Computed values

PET-OMat-S (machine-learned potential) run on Ge₃Si₃N₈ in C2, No. 5, +2.4% uniaxial deformation along [100] finished: average volume per atom = 10.8 Å³ per atom
LDA run on TiS₂ (titanium disulphide) in P3̄m1, No. 164, +2.4% uniaxial deformation along [11̄00] finished: average electron speed at the Fermi level = 3.658 10⁵ m/s, energy relative to the unstrained structure = 4.671 meV/atom, axial stress under uniaxial loading (tensile positive) = 3.598 GPa
PBEsol run on V₄CN₃ in Cmmm, No. 65 finished: average volume per atom = 8.6 Å³ per atom
SevenNet-0 (machine-learned potential) run on TaTiCN in R3m, No. 160 finished: average volume per atom = 10.5 Å³ per atom
PBEsol run on MgNi2P in Pnma, +0.5% uniaxial strain along [001] finished: calculated energy band gap = 0.00 eV
optB88-vdW run on SnMoSe3Te in P3m1 finished: average DOS within approximately ±0.2 eV of the Fermi level = 0.325 states/eV per atom
PET-MAD-S 1.6 (machine-learned potential) run on Mg in Fm-3m finished: isotropic shear modulus μ (Hill approximation) = 15.81 GPa, aggregate Young's modulus Y (VRH) = 41.67 GPa, elastic constant C11 = 46.75 GPa, elastic constant C12 = 33.70 GPa, elastic constant C44 = 28.18 GPa, Poisson's ratio νH in the Hill approximation = 0.318 [measured: Mg (A3, P63/mmc): Poisson's ratio 0.291 (298 K); Mg (P63/mmc): Young's modulus 44.8 GPa (cast); Mg (hcp, P63/mmc): shear modulus 17 GPa]
LDA+U run on MgGeTi₂O₆ in R3, No. 146 finished: average electron effective mass = 2.21 mₑ
LDA run on cubic SrHfO3 in Pm-3m finished: calculated lowest direct band-gap energy E_dir = 3.897 eV [measured: SrHfO3 (Pnma): band gap 6.1 eV (film, spectroscopic ellipsometry)]
PBE run on LaNbSe₄ in P4̄m2, No. 115 (remark: doubtful: it includes the strain energy of another functional's geometry) finished: formation energy per atom = -0.96 eV per atom
PET-MAD-S 1.6 (machine-learned potential) run on NaCsGeBr6 in F-43m finished: formation energy per atom = -1.21 eV per atom
PBEsol run on Rh2Ni in P-3m1 finished: lowest zone-center optical phonon frequency (negative if imaginary) = 117.3 cm⁻¹